At the GW (G0W0 from PBE) level, CdI2-type HfSe2 shows a theoretical bandgap of 1.0 eV. In experiments on HfSe2 (P-3m1), the band gap is 1.22 eV (CdI2-type layered hexagonal, single crystal, 300 K, optical absorption). According to GW (G0W0 from PBE), wurtzite BP (-1.5% [11-20] uniaxial strain) has a theoretical bandgap of 1.6 eV. When unstrained BP (sphalerite) is measured, the band gap is 2.1 eV (298 K, approximate). At the PBEsol level, TiSn3S8 in No. 166 shows a theoretical bandgap of 0.5 eV. At the HSE06@PBE level, MgTe in No. 186 (+3% [11-20] uniaxial strain) shows a theoretical bandgap of 3.1 eV. Experiment gives unstrained MgTe (phase not stated) a band gap of 3.6 eV. According to HSE06@PBE, In5Al3N8 in C2/m (+1% biaxial strain in the (010) plane, other dimensions held) has a theoretical bandgap of 2.0 eV. At the PBEsol level, hexagonal GaN shows a theoretical bandgap of 1.9 eV. Measurements on GaN (P63mc) find a band gap of 3.42 eV (direct). According to r²SCAN, ordered Ge0.75Si0.25 in No. 12 (+3% [001] uniaxial strain, lateral dimensions fixed) has a theoretical bandgap of 0.3 eV. At the HSE06@PBE level, Ba3HfSn2O9 in No. 123 (-0.5% [110] uniaxial strain) shows a theoretical bandgap of 3.3 eV.